formula & space group & system & measured & functional & remark & result \\
\hline
Ge2SiN4 & #11 & (010) face, 6.0 Å slab & - & DFT (PBEsol) & - & surface formation energy 2.28 J m⁻² \\
Ge2Si & #31 & - & - & DFT (r2SCAN) & - & length of lattice vector a 3.952 Å; b-axis lattice constant 11.86 Å; cell length c 5.577 Å \\
Bi2Se & #164 & - & - & rev-vdW-DF2 & doubtful & electronic density of states near the Fermi level (within about 0.4 eV) 0.461 states/eV per atom \\
CuPt-ordered In0.5Ga0.5Sb & - & (11-20) face, 6.8 Å slab & - & DFT (PBE) & - & surface formation energy 0.39 J m⁻² \\
PdSe2 & Pa-3 & - & - & DFT (r2SCAN) & - & electronic density of states near the Fermi level (within about 0.4 eV) 0.553 states/eV per atom \\
Pt & Fm-3m & - & volume 15.09 Å³/atom (diffraction) & DFT (PBEsol) & - & volume 15.0 Å^3/atom \\
SnPbGeSi & #25 & - & - & DFT-LDA & - & electronic density of states near the Fermi level (within about 0.4 eV) 0.228 states/eV per atom; energy of mixing ΔE_mix (reference states: Sn2GeSi and Pb2GeSi, both in space group Pmm2) 21.11 meV atom⁻¹ \\
ordered Mg0.75Zn0.25S & #123 & (110) face, 5.1 Å slab & - & RPBE & - & CBM depth below vacuum 2.86 eV \\